Simulation summary

Hf1 Pt2, (101) slab, approximately 13 Å in thickness, {301}-oriented in the parent tetragonal frame, nickel in place of the outermost platinum by optB88-vdW → density of states within about 0.2 eV of the Fermi level 0.505 states/eV per atom
Ga1 In1 Pt4 Y2 (space group P3̄m1, #164) by r2SCAN+D3(BJ) → density of states within about 0.2 eV of the Fermi level 0.491 states/eV per atom
Br6 Ca2 Pb1 (space group C2/m, #12), two-dimensional (2D) nanosheet, 1-layer-thick film by HSE06+D3 → theoretical band gap 4.55 eV
Mg1 O3 V1 (space group Cmcm, #63) by SOGGA → theoretical widest gap near the Fermi level 2.369 eV, theoretical gap between filled and empty levels 0.893 eV
Hg1 S1(100) surface (space group Pmn2₁, #31), thickness t = 15.3 Å by HSE06 hybrid DFT → theoretical smallest direct gap 1.604 eV [experiment: bulk Hg1 S1 (P3121): band gap = 2.1 eV (red form)]
GaAlBN3 (space group P21), Zn substituting for B, 1 in 6 by DFT (PBEsol) (remark: doubtful: the moment doesn't fit the electron count, so bands are partly filled on this k-mesh) → net spin moment of the cell 0.855 μB, largest spin moment on one atom 0.127 μB
GaAl2Te3 (space group C2/m) by r2SCAN+D3(BJ) → mean spacing of the layers 7.697 Å
Ca1 Mg3 Zn8 (space group Cm, #8), point defect Al(Mg) (next to 3 Ca, 1 Mg and 12 Zn), 1 of 9 replaced by HSE06 hybrid DFT → density of states within about 0.4 eV of the Fermi level 0.268 states/eV per atom
Ag2 Cu1 Se4 Sn1(100) surface (space group I4̄2m, #121), thickness t = 8.5 Å by r2SCAN meta-GGA → surface energy 0.56 J/m²
Mo11 V1, (001) slab, thickness ≈ 13 Å, indexed as {110} in the underlying cubic cell, W substituted for the outermost Mo by DFT (PBEsol) → mean distance to the nearest neighbour 2.651 Å, height between the outermost atoms 10.91 Å, distance from a replaced site to the nearest atom of the rest of the film 2.620 Å
alpha-cristobalite SiO2 (space group P41212), (101) surface, 12.3 Å film by non-SCC DFTB (tight binding) → surface energy 0.72 J/m² [experiment: SiO2 (phase not stated): mean surface energy = 0.2577 J/m² (powder, filler surface in air, sum of dispersion and polar components, gravimetric wetting measurement)]
Bi4Si3O12 (space group I-43d), Rh substituting for Si, 1 in 6 by HSE06 hybrid DFT (remark: doubtful) → theoretical widest gap near the Fermi level 2.317 eV [experiment: undoped Bi4Si3O12 (I-43d): optical gap = 4.35 eV (single crystal, transmission cut-off wavelength)]
Ca1 Ir2 Nb2 (space group I4/mmm, #139), point defect Pd(Ir), 1 of 10 replaced by HSE06 hybrid DFT → density of states within about 0.4 eV of the Fermi level 0.427 states/eV per atom
Mg2ScCu (space group I4/mmm) by PET-OMat-S (machine-learned potential) → formation energy -0.13 eV per atom
Rh2 Ta1 (space group Cmcm, #63) by DFT-LDA → theoretical band gap 0.00 eV
Ni4 Pt1 Sc5 (space group P4/mmm, #123) by HSE06 hybrid DFT → density of states within about 0.2 eV of the Fermi level 0.552 states/eV per atom
Hf2CrN3 (space group P-3m1), Fe substituting for Cr, 1 in 8 by r2SCAN meta-GGA → substitution energy 0.81 eV
Nb2RhCo2 (space group P4/mbm), (100) surface, 13.5 Å film by BEEF-vdW → density of states within about 0.2 eV of the Fermi level 0.969 states/eV per atom
In1 Mg1 S4 Sc1 (space group Imma, #74), point defect Cr(Sc), 1 of 4 replaced by HISS → theoretical widest gap near the Fermi level 2.249 eV, theoretical gap between filled and empty levels 2.249 eV, net spin moment of the cell 3 μB, largest spin moment on one atom 3.004 μB
Ti2FeCoSb2 (space group R3m), neutral Sb-on-Co antisite, 24-atom cell, from the pure elements by DFT (PBEsol) → formation energy 3.03 eV
Gd1 Nb1 O4 (space group C2/c, #15), point defect Eu(Gd), 1 of 4 replaced by DFT-LDA (remark: doubtful) → net spin moment of the cell 1 μB, largest spin moment on one atom 6.907 μB
Cu3 Ni1 Si4 Zr2 (space group P4̄m2, #115), point defect Pd(Cu) (site 1 of 3), 1 of 12 replaced by r2SCAN meta-GGA → density of states within about 0.4 eV of the Fermi level 0.268 states/eV per atom
CaNiAsN (space group P4/nmm), (100) surface, 5.5 Å film by BEEF-vdW (remark: doubtful: it includes the strain energy of another functional's geometry) → surface energy 1.09 J/m²
Nb1 S5 Te1 W2, two-dimensional (2D) nanosheet by HISS+SOC → density of states within about 0.4 eV of the Fermi level 0.208 states/eV per atom
Fe2 Mn2 Ni6 Pd5 Pt1 (space group Fmmm, #69) by PET-OMat-S (machine-learned potential) → shear modulus (Hill average) 78.28 GPa, Young's modulus (Hill average) 202.9 GPa, highest zone-centre vibration of the computed cell 258.6 cm⁻¹, energy of mixing from MnFePt3Ni3 and MnFePd3Ni3 in the Pmmm structure 3.405 meV/atom, Poisson's ratio (Hill average) 0.296, longitudinal speed of sound in a polycrystal 5.120 km/s
Ge1 O6 Si2 (space group C2, #5) by r2SCAN meta-GGA → shear modulus (Hill average) 37.04 GPa, Young's modulus (Hill average) 85.80 GPa, energy of mixing from SiO2 and GeO2 in the P3221 structure 10.22 meV/atom, longitudinal speed of sound in a polycrystal 5.337 km/s, transverse speed of sound in a polycrystal 3.400 km/s, elastic Debye temperature 473.9 K
Ba3 O8 P2 (space group R3̄m, #166), point defect Sc(Ba) (6-fold site), 8.33% Sc substitution by PBE0-1/3 → net spin moment of the cell 1 μB
Bi2 Ca6 Pd1(101̄0) surface (space group P6̄2m, #189), thickness t = 7.2 Å by DFT (PBEsol) → work function 2.99 eV
Ir2 Ni1(100) surface (space group Immm, #71), thickness t = 12.1 Å by rev-vdW-DF2 → density of states within about 0.2 eV of the Fermi level 1.394 states/eV per atom
hcp Al (space group P6₃/mmc, #194), point defect Li(Al), 1 of 36 replaced by r2SCAN meta-GGA → lattice constant a 2.812 Å, lattice constant c 4.657 Å, mean distance from the doped site to its 12 nearest neighbours 2.822 Å, change in volume per atom -0.183 %
Cu3 Zn1 (space group C2/m, #12), point defect V(Zn)×, 32-atom simulation cell by HSE06 hybrid DFT → density of states within about 0.4 eV of the Fermi level 0.210 states/eV per atom
H1 S2 Ta1 (space group R3m, #160), point defect I(S) (site 1 of 2), 1 of 14 replaced by rev-vdW-DF2 → substitution energy 2.02 eV